Simulation summary

- SnTa2S4Se2 in C2/m: r2SCAN+D3(BJ) volume per atom 22 A^3/atom
- MnNi3Ga2 in P-3m1, -0.75% biaxial strain in the (0001) plane: SevenNet-0 (machine-learned potential) (remark: without LO-TO splitting) ω_max(Γ) 235 cm^-1
- Ta2W3Ru4 in P-3m1, on the lattice of Ta2W3Mo4: PBEsol (remark: doubtful) DOS near EF (about ±0.2 eV) 1.194 states/eV per atom
- B11 TiAu: rMS-RPBEl volume per atom 17 A^3/atom [observed: TiAu (Pm-3m): volume = 17.23 Å³/atom (diffraction)]
- Mg3ZrRh4 in R-3m: PBEsol electron-phonon resistivity at 300 K 7 uOhm cm
- TaInO2 in R-3m: MS-B86bl formation energy from the elements -1.5 eV per atom
- Zr3N4 in R-3m, +1.6% biaxial strain in the (0001) plane: GW (G0W0@HSE06) computed band-gap energy 1.7 eV [observed: unstrained Zr3N4 (cubic Th3P4 type, I-43d): band gap = 1.6 eV (direct; spectroscopy combined with theory, soft X-ray spectroscopy)]
- CaNi2Ge2 in I4/mmm: LAK formation energy from the elements -0.4 eV per atom
- VS2 in R-3m: HSE06 (remark: not the ground state; doubtful) computed band-gap energy 0.0 eV
- Pb3Mg3Se5Te in P3m1: LDA electron effective mass m* 0.58 m_0
- Ga2Al2N3P in P3m1: PBEsol DOS near EF (about ±0.2 eV) 0.059 states/eV per atom, G_VRH 77.14 GPa, Hill-averaged Young's modulus 197.3 GPa, c11 256.1 GPa, c12 99.50 GPa, c13 86.60 GPa
- KAlTe2 in C2: PBEsol hole effective mass mh* harmonically averaged over directions 1.203 m_0, G_VRH 2.76 GPa, Hill-averaged Young's modulus 7.67 GPa, Hill-averaged Poisson ratio 0.387, aggregate compressional wave velocity VP 2.155 km s⁻¹